Calculated properties

| compound | symmetry | system | functional | remark | result | lab value |
|---|---|---|---|---|---|---|
| GaAl5N6 | P31m, #157 | - | RPBE+D3 | - | hole conductivity effective mass (directional harmonic mean) 0.679 mₑ | - |
| Hf2TiSnO8 | P-42m, #111 | - | revTPSS | doubtful | hole conductivity effective mass (directional harmonic mean) 2.027 mₑ | - |
| BiAlO3 | R3m | - | rSCAN | - | hole conductivity effective mass (directional harmonic mean) 2.156 mₑ | - |
| BiSi2NbO8 | I-4m2, #119 | +0.75% axial strain in the [001] direction | PBE | - | hole conductivity effective mass (directional harmonic mean) 0.580 mₑ; energy relative to the unstrained structure 0.675 meV per atom; uniaxial normal stress (compression negative) 2.540 GPa | - |
| SrGaAlTe4 | I222, #23 | - | LDA | - | hole conductivity effective mass (directional harmonic mean) 0.261 mₑ | - |
| TiSnS4 | P3m1, #156 | - | r²SCAN+D3(BJ) | doubtful | hole conductivity effective mass (directional harmonic mean) 0.286 mₑ | - |
| α-germanium(II) sulfide | - | (100) biaxial strain, ε = +1.2% | revPBE | - | hole conductivity effective mass (directional harmonic mean) 0.477 mₑ | unstrained GeS (orthorhombic layered, Pnma): hole mass 2.44 m_e (along c, 77 K, ARPES) |
| HfO2 | Pca21 | +1% biaxial strain in the (001) plane | SCAN | - | hole conductivity effective mass (directional harmonic mean) 1.893 mₑ; energy relative to the unstrained structure 2.862 meV per atom; mean in-plane stress σ_∥ (positive = tensile) 4.467 GPa | - |
| BaSrTiPbO6 | Pmm2 | +2.4% biaxial strain in the (001) plane | PBE+rVV10L | doubtful | hole conductivity effective mass (directional harmonic mean) 1.203 mₑ | - |
| dimercury sulfate | P2/c, #13 | (001) biaxial strain, ε = -2% | vdW-DF2 | - | hole conductivity effective mass (directional harmonic mean) 0.464 mₑ; energy relative to the unstrained structure 2.471 meV per atom; mean in-plane stress σ_∥ (positive = tensile) -1.004 GPa | - |
| Mg3Zn5O8 | Pm, #6 | +0.75% [001]/[010] shear strain | PBE | doubtful: the differences between the cells may be largely numerical noise or rounding | hole conductivity effective mass (directional harmonic mean) 0.764 mₑ | - |
| alpha-hexaboron monoxide | - | -4.5% axial strain in the [0001] direction | SCAN | - | hole conductivity effective mass (directional harmonic mean) 0.474 mₑ; energy relative to the unstrained structure 24.03 meV per atom; uniaxial normal stress (compression negative) -23.56 GPa | - |
| TaNbO5 | Pm | +1.2% biaxial strain in the (010) plane | PBE | doubtful | hole conductivity effective mass (directional harmonic mean) 2.238 mₑ | - |
| phenacite-type trigermanium tetranitride | - | +0.75% axial strain in the [1-100] direction | PBE | doubtful | hole conductivity effective mass (directional harmonic mean) 6.155 mₑ | - |
| Si2C3 | I-4m2, #119 | -1.2% axial strain in the [001] direction | LDA | doubtful | hole conductivity effective mass (directional harmonic mean) 0.638 mₑ | - |
| HfGeSi4N8 | I-4, #82 | +0.5% axial strain in the [001] direction | PBEsol | doubtful | hole conductivity effective mass (directional harmonic mean) 2.268 mₑ | - |
| scheelite-type NaO4I | I41/a | -1.5% biaxial strain in the (001) plane | optB88-vdW | doubtful | hole conductivity effective mass (directional harmonic mean) 6.768 mₑ | - |
| zirconium orthogermanate | P-4m2, #115 | - | WC | doubtful | hole conductivity effective mass (directional harmonic mean) 1.533 mₑ | - |
| ScGaMgO4 | R3m, #160 | - | PBEsol | - | hole conductivity effective mass (directional harmonic mean) 1.440 mₑ | - |
| rhombohedral Al4C3 | R-3m | +1.6% biaxial strain in the (0001) plane | PBE | - | hole conductivity effective mass (directional harmonic mean) 0.699 mₑ; energy relative to the unstrained structure 7.436 meV per atom; mean in-plane stress σ_∥ (positive = tensile) 6.216 GPa | - |
| B2NP | P-6m2, #187 | - | LDA | - | hole conductivity effective mass (directional harmonic mean) 0.084 mₑ | - |
| Ge3Sn3N8 | P-6 | - | PBEsol | doubtful | hole conductivity effective mass (directional harmonic mean) 1.800 mₑ | - |
| SnCdSe2 | - | 2D sheet | r2SCAN | - | hole conductivity effective mass (directional harmonic mean) 0.665 mₑ | - |
| rutile titanium(IV) oxide | P42/mnm, #136 | +2.4% biaxial strain parallel to (110), zero out-of-plane strain | PBE | - | hole conductivity effective mass (directional harmonic mean) 3.514 mₑ; energy relative to the unstrained structure 20.99 meV per atom; mean in-plane stress σ_∥ (positive = tensile) 12.55 GPa | unstrained TiO2 (anatase, I41/amd): hole mass 0.8 m_e |